We ran rigid-ion Morse (force field) on Zr3GeO8 (space group Cmmm) (remark: without LO-TO splitting) and found that its top zone-centre optical mode is 961 1/cm.

We ran GFN1-xTB (tight binding) on Ga$_6$NAs$_5$ (space group No. 156) (remark: without LO-TO splitting) and found that its top zone-centre optical mode is 436 1/cm.

When ZrN (space group No. 194) (+0.5% uniaxial strain parallel to [0001]) is calculated with DFT (PBEsol) (remark: without LO-TO splitting), the top zone-centre optical mode is 635 1/cm.

We ran DFT (PBE) on ordered HgS$_{0.4}$Se$_{0.6}$ (space group No. 119) (remark: without LO-TO splitting) and found that its top zone-centre optical mode is 226 1/cm.

We ran PBE+rVV10L on a 2D slab of SnSSe (remark: without LO-TO splitting) and found that its top zone-centre optical mode is 324 1/cm.

When ordered Sn$_{0.25}$Si$_{0.75}$ (space group No. 160) (+1.5% uniaxial strain parallel to [11$\bar{2}$0]) is calculated with r2SCAN meta-GGA (remark: without LO-TO splitting), the top zone-centre optical mode is 472 1/cm.

When ordered Al$_{0.5}$Ga$_{0.5}$As (space group No. 156) (in the AlGaP$_2$ lattice) is calculated with RPBE (remark: without LO-TO splitting), the top zone-centre optical mode is 391 1/cm.

When ZrGeO4 (space group I-4m2) is calculated with PET-OMAD-S (machine-learned potential) (remark: without LO-TO splitting), the top zone-centre optical mode is 711 1/cm. As measured, ZrGeO4 (I41/a) has a highest zone-centre phonon of 802 cm⁻¹ (powder, Raman spectroscopy).

When Li$_2$CdSiSe$_4$ (space group No. 82) is calculated with MACE-MPA-0 (machine-learned potential) (remark: without LO-TO splitting), the top zone-centre optical mode is 370 1/cm.

We ran PET-MAD-S 1.6 (machine-learned potential) on KSbSe$_2$ (space group No. 13) (under biaxial strain of -1.5% in the (100) plane) (remark: without LO-TO splitting) and found that its top zone-centre optical mode is 219 1/cm.

When CuIn$_4$ (space group No. 12) is calculated with PET-MAD-S 1.6 (machine-learned potential) (remark: doubtful: it relaxed to a cell whose proportions differ from the given one's by over 8%; without LO-TO splitting), the top zone-centre optical mode is 179 1/cm.

We ran DFT (PBEsol) on AgTaS$_3$ (space group No. 161) (remark: without LO-TO splitting) and found that its top zone-centre optical mode is 452 1/cm.

We ran PET-OMat-S (machine-learned potential) on HfSiO$_4$ (space group No. 12) (in the HfTiO$_4$ lattice) (remark: without LO-TO splitting) and found that its top zone-centre optical mode is 710 1/cm. When unstrained HfSiO4 (I41/amd) is measured, the highest zone-centre phonon is 1018 cm⁻¹ (Raman spectroscopy).

We ran DFT (PBEsol) on a 2D slab of SnMgO$_2$ (remark: without LO-TO splitting) and found that its top zone-centre optical mode is 622 1/cm.

We ran PET-OMat-S (machine-learned potential) on InGaAlSb$_3$ (space group No. 44) ([010]–[100] shear strain: +4.5%) (remark: without LO-TO splitting) and found that its top zone-centre optical mode is 304 1/cm.

When B2 MgSc is calculated with DFT (PBEsol) (remark: without LO-TO splitting), the top zone-centre optical mode is 265 1/cm.

When WC-type NbN (space group P-6m2) (+1% biaxial strain in the (0001) plane, other dimensions held) is calculated with r2SCAN meta-GGA (remark: without LO-TO splitting), the top zone-centre optical mode is 516 1/cm.

When SnSiO4 (space group Cmmm) is calculated with PET-OMAD-S (machine-learned potential) (remark: without LO-TO splitting), the top zone-centre optical mode is 822 1/cm.

When CuCdGaO$_3$ (space group No. 156) is calculated with MACE-MPA-0 (machine-learned potential) (remark: without LO-TO splitting), the top zone-centre optical mode is 464 1/cm.

We ran DFT (PBEsol) on Y$_2$BiO$_2$ (space group No. 139) (under biaxial strain of +0.75% in the (001) plane) (remark: without LO-TO splitting) and found that its top zone-centre optical mode is 525 1/cm.

When ordered RbCl$_{0.8}$I$_{0.2}$ (space group No. 123) (at a pressure of 0.5 GPa) is calculated with DFT (PBE) (remark: without LO-TO splitting), the top zone-centre optical mode is 162 1/cm.

When GaYN$_2$ (space group No. 26) is calculated with SevenNet-l3i5 (machine-learned potential) (remark: without LO-TO splitting), the top zone-centre optical mode is 615 1/cm.

We ran DFT (PBE) on LiZnPS4 (space group I-4) (remark: without LO-TO splitting) and found that its top zone-centre optical mode is 527 1/cm.

We ran PET-OMat-S+D3(BJ) (machine-learned potential) on LiCaSb (space group No. 129) (under biaxial strain of +1% in the (001) plane) (remark: without LO-TO splitting) and found that its top zone-centre optical mode is 393 1/cm.

When Cd$_3$BeS$_2$Se$_2$ (space group No. 35) is calculated with DFT (PBEsol) (remark: without LO-TO splitting), the top zone-centre optical mode is 479 1/cm.

When TeMoO$_6$ (space group No. 123) is calculated with MACE-MPA-0 (machine-learned potential) (remark: without LO-TO splitting), the top zone-centre optical mode is 754 1/cm.

When ordered Sn$_{0.125}$Si$_{0.875}$ (space group No. 156) is calculated with GFN1-xTB (tight binding) (remark: without LO-TO splitting), the top zone-centre optical mode is 460 1/cm.

We ran EAM (force field) on C15 MgCu$_2$ (remark: without LO-TO splitting) and found that its top zone-centre optical mode is 286 1/cm.

When LuTaO$_4$ (space group No. 31) is calculated with SevenNet-0 (machine-learned potential) (remark: without LO-TO splitting), the top zone-centre optical mode is 949 1/cm.

We ran PET-MAD-S 1.6 (machine-learned potential) on Re$_2$N$_3$F$_3$ (space group No. 5) (remark: without LO-TO splitting) and found that its top zone-centre optical mode is 1139 1/cm.

When CaI$_2$ (space group No. 186) is calculated with PBE+D3(BJ) (remark: without LO-TO splitting), the top zone-centre optical mode is 227 1/cm.

We ran DFT (PBE) on CsCl-type CsAu (space group Pm-3m) (+1.2% uniaxial strain along [001]) (remark: without LO-TO splitting) and found that its top zone-centre optical mode is 46 1/cm.